Ta₂O₅ in Cmmm, #65, -3% biaxial strain in the (001) plane
functional: PBE
longest distance from O to its first shell of neighbours: 2.156 Å
strain normal to the (001) plane: 0.340 %

CaPbTi₂O₆ in Pmm2, #25
functional: PBEsol
remark: doubtful
electron effective mass: 0.81 m_e

Ba3B2As4 in P212121, +2% biaxial strain in the (010) plane
functional: SevenNet-l3i5+D3(BJ) (machine-learned potential)
energy relative to the unstrained cell: 2.753 meV/atom
mean in-plane stress, positive in tension: 0.599 GPa

layered perovskite KLaTiO₄
functional: HSE06
calculated band gap: 4.03 eV
expt.: band gap = 4.09 eV (powder)

ZrNbTi₂Si₄ in Pmmm, #47
functional: PBEsol
lattice constant a: 3.639 Å
lattice constant b: 4.449 Å
lattice constant c: 7.584 Å
density: 5.305 g/cm³
mean distance to the nearest neighbour: 2.598 Å

CaC₂ in P-1, #2, started as P-1 (form 2)
functional: PBEsol
density: 2.252 g/cm³
mean distance to the nearest neighbour: 1.689 Å
lattice constant a: 3.789 Å
lattice constant b: 3.926 Å
expt.: CaC2 (I4/mmm): density = 2.2 g/cm³ (298 K)

LuNiB₄ in Pbam, #55
functional: PBE
volume: 9.3 Å³/atom

Nb2FePt3 in R-3m
functional: MACE-MPA-0 (machine-learned potential)
remark: not the ground state
formation energy: -0.33 eV/atom